First-principles data

Formula & Symmetry & Case & Method & Remark & Result & lab value \\
\hline
(104)-oriented Ca$_{3}$Zr$_{5}$O$_{13}$ surface & P$\bar{1}$ & - & DFT-r2SCAN & on (104), C next to Ca, H to O & CH$_{4}$ dissociated-state energy with the fragments next to each other (r2SCAN meta-GGA) 0.81 eV & - \\
CaTa$_{2}$O$_{4}$ & Pbcm & - & DFT-HSE06 & - & theoretical VBM–CBM gap 2.23 eV & - \\
(100)-oriented PbLa$_{3}$Sb$_{4}$Se$_{4}$S$_{8}$ surface & P1 & - & RPBE & on the S side of (100), O next to La, H to La and S, at a higher saddle than the lowest, with the bond at 1.38 Å & RPBE transition-state energy for H$_{2}$O dissociation 0.31 eV & - \\
ordered In$_{0.75}$Al$_{0.25}$P & P$\bar{4}$3m & - & DFT-r2SCAN & - & high-frequency dielectric constant ε$_{∞}$ (r2SCAN) 8.91 & - \\
ScGa3O6 & R-3 & - & DFT-r2SCAN & - & density 5.73 g/cm^3; E$_{coh}$ 5.44 eV atom⁻¹ & - \\
Mg$_{2}$GeO$_{4}$ & P4$_{1}$22 & neutral oxygen-site vacancy (V$_{\mathrm{O}}$) & DFT-r2SCAN & - & net moment change per monovacancy (ΔM$_{vac}$) 0.00 Bohr magnetons & - \\
(110)-oriented AgIn$_{5}$Hf$_{2}$(BO$_{3}$)$_{8}$ surface & P$\bar{1}$ & - & DFT-r2SCAN & may be polar & E$_{surf}$ 1.09 J m-2 & - \\
hexagonal ZnTe & P6$_{3}$mc & - & DD-RSH-CAM with spin-orbit coupling & - & theoretical VBM–CBM gap 2.51 eV & ZnTe (P63mc): band gap = 2.3 eV (nanostructure, micro-photoluminescence of single nanowires at room temperature) \\
NaMg$_{3}$Ti$_{7}$SiO$_{16}$ & P1 & - & r2SCAN+U & - & total magnetic moment per atom 0.00 μB per atom & - \\
GaTeI & P21/c & (111) surface & r2SCAN+D4 & - & E$_{surf}$ 0.22 J m-2 & - \\
Tl$_{2}$AlF$_{5}$ & P4/mmm & - & a fit to the RPA's screening (on r2SCAN's bands) & - & inverse screening radius 1.25 Å⁻¹ & - \\
Hf$_{3}$Zn$_{3}$N & Fd$\bar{3}$m & - & r2SCAN+rVV10 & - & total magnetic moment per atom 0.00 μB per atom & - \\